Calculated properties

TaFe2Ru (P4mm) was studied in r2SCAN meta-GGA, where its net magnetic moment equals 1.24 μB per atom.

Ca3Pt3Zn (Cmcm) was studied in r2SCAN meta-GGA, where its mean Bader charge (Ca) equals 1.38 e, its mean Bader charge (Pt) equals -1.44 e and its mean Bader charge (Zn) equals 0.17 e.

Within r2SCAN+rVV10, Sr2PAt (R-3m) is found to have an electron mass (in the ab plane) of 0.43 m_e and an electron mass (along c) of 0.50 m_e.

Within r2SCAN+rVV10, alpha-selenium dioxide is found to have a gap slope with pressure of 19.7 meV/GPa, a computed gap slope with log volume of -0.57 eV, a computed least direct gap slope with log volume of 1.48 eV and a hydrostatic bulk modulus of 28.7 GPa.

Pr4V5Si4O22 (P-1) was studied in r2SCAN+U, where its elastic constant (C24) equals 4.6 GPa, its elastic constant (C25) equals 3.4 GPa, its elastic constant (C26) equals 0.9 GPa, its elastic constant (C34) equals 2.4 GPa, its elastic constant (C35) equals 0.2 GPa and its elastic constant (C36) equals -0.4 GPa.

Within r2SCAN meta-GGA, TaNi5 (Cmmm) is found to have a bulk modulus of 234 GPa.

TiPt5 (Cmmm) was studied in r2SCAN meta-GGA, where its electrons per atom (filled shells, Ti 3d) equals 2.7, its band centre from the Fermi level (filled shells, Ti 3d) equals -3.20 eV, its electrons per atom (filled shells, Pt 5d) equals 8.9 and its band centre from the Fermi level (filled shells, Pt 5d) equals -3.69 eV.

Within r2SCAN+rVV10, ZrF4·3H2O (P-1) is found to have a formation energy of -2.16 eV per atom. Experimentally, ZrF4(H2O)3 (phase not stated) has a formation enthalpy of -674.6 kcal/mol (solution calorimetry).

Hf2Zr3TaN6 (C2/m) was studied in r2SCAN meta-GGA, where its plasma frequency equals 7.56 eV, its rms Fermi velocity equals 8.63 ×10⁵ m/s, its resistivity times mean free path equals 7.80 ×10⁻¹⁶ Ω m², its lowest plasma frequency equals 7.13 eV, its highest plasma frequency equals 8.04 eV and its resistivity times mean free path along best axis equals 7.03 ×10⁻¹⁶ Ω m².

Within r2SCAN meta-GGA, MnCo4 (I4/m) is found to have a plasma frequency of 5.85 eV, a rms Fermi velocity of 4.75 ×10⁵ m/s, a resistivity times mean free path of 9.09 ×10⁻¹⁶ Ω m², a lowest plasma frequency of 5.53 eV, a highest plasma frequency of 6.45 eV and a resistivity times mean free path along best axis of 6.15 ×10⁻¹⁶ Ω m².

CrPHS (R3m) was studied in r2SCAN+rVV10 shifted to the HSE06 gap, where its refractive index at long wavelengths equals 3.67, its electronic permittivity equals 13.5, its refractive index at 589 nm equals 3.90, its birefringence at long wavelengths equals 1.150, its birefringence at 589 nm equals 1.064 and its onset of direct absorption at 1 per μm equals 1.20 eV.

Within HSE06 hybrid DFT, ordered Cd0.5Zn0.5O (Pna21) is found to have a computed least direct gap of 1.60 eV and a computed band gap with spin-orbit coupling of 1.58 eV.

Within r2SCAN meta-GGA, BaPd2Ge (R-3m) is found to have a resistivity times mean free path along worst axis of 120 ×10⁻¹⁶ Ω m².

Within r2SCAN meta-GGA, Sr2(PO4)Cl (Pbcm) is found to have a volume of 16.7 Å³ per atom.

Within r2SCAN+rVV10, 2H-tantalum disulfide is found to have a net magnetic moment of 0.00 μB per atom.

Y7OsBr12 (R-3) was studied in r2SCAN+rVV10, where its mean Bader charge (Y) equals 1.78 e, its mean Bader charge (Os) equals -3.27 e and its mean Bader charge (Br) equals -0.77 e.

C18H36La2O18S6 (P-1) was studied in r2SCAN+rVV10, where its mean Bader charge (La) equals 2.34 e, its mean Bader charge (H) equals 0.26 e, its mean Bader charge (C) equals 0.51 e, its mean Bader charge (O) equals -1.28 e and its mean Bader charge (S) equals -0.02 e.

Within r2SCAN meta-GGA, Y2Co2Te (P63/mmc) is found to have a mean Bader basin volume (Y) of 16.2 Å³, a mean Bader basin volume (Co) of 20.3 Å³ and a mean Bader basin volume (Te) of 38.9 Å³.

La2NTe (Cccm) was studied in r2SCAN+rVV10, where its mean Bader basin volume (La) equals 26.3 Å³, its mean Bader basin volume (N) equals 15.7 Å³ and its mean Bader basin volume (Te) equals 43.2 Å³.

Within HSE06 hybrid DFT, Rb2Ni2PtS4 (Fmmm) is found to have a computed band gap of 2.23 eV.

ordered LaZn2In1.5Al0.5 (P-4m2) was studied in r2SCAN meta-GGA, where its reflectance (450 nm) equals 57 %, its reflectance (550 nm) equals 56 %, its reflectance (633 nm) equals 58 % and its reflectance (650 nm) equals 59 %.

Within r2SCAN meta-GGA, SrLa2RhO6 (P21/c) is found to have an electron density of states mass of 7.9 m_e, an effective density of conduction states at 300 K of 5.6e+20 per cm³, a distance to the next conduction band of its spin of 0.00 eV, a distance to the conduction bottom of the other spin of 1.87 eV, a hole mass of 2.7 m_e and a hole density of states mass of 1.6 m_e.

AgW3O9F (Cc) was studied in r2SCAN meta-GGA, where its mean electron effective mass equals 4.30 electron masses.

Within r2SCAN meta-GGA, iron vanadate (Pnc2) is found to have a mean spins with what they induce (Fe) of 4.87 μB.

Within r2SCAN with spin–orbit coupling, SrGe2O3S2 (P21/c) is found to have a valence spin splitting of 0.00 meV, a valence spin splitting coefficient α of 0.00 eV Å, a conduction spin splitting of 0.00 meV and a conduction spin splitting coefficient α of 0.00 eV Å.

UCoSi2 (Cmcm) was studied in r2SCAN meta-GGA, where its mean Bader basin volume (U) equals 19.9 Å³, its mean Bader basin volume (Co) equals 13.8 Å³ and its mean Bader basin volume (Si) equals 15.3 Å³.

Within r2SCAN+rVV10, TlMg2In2Cl7 (C2/m) is found to have a distance to the next valence band of 0.11 eV.

Within r2SCAN meta-GGA, Sc3B4 (Immm) is found to have a volume of 12.0 Å³ per atom.

CH5BN2S (Pnma) was studied in r2SCAN+rVV10, where its volume equals 10.4 Å³ per atom. Experiment gives it a volume of 11.22 Å³/atom (diffraction).

Within HSE06 hybrid DFT, Li2Co3F8 (C2/m) is found to have a sizes of the largest moments within atomic spheres (Co) of 2.64 μB.

Cs2NaTbF6 elpasolite was studied in r2SCAN meta-GGA, where its mean electron effective mass equals 0.46 electron masses.

In8Ga6Sn (R-3) was studied in r2SCAN meta-GGA, where its width of hyperbolic range equals 0.00 eV and its mean interband ε2 from 800 to 2500 nm equals 101.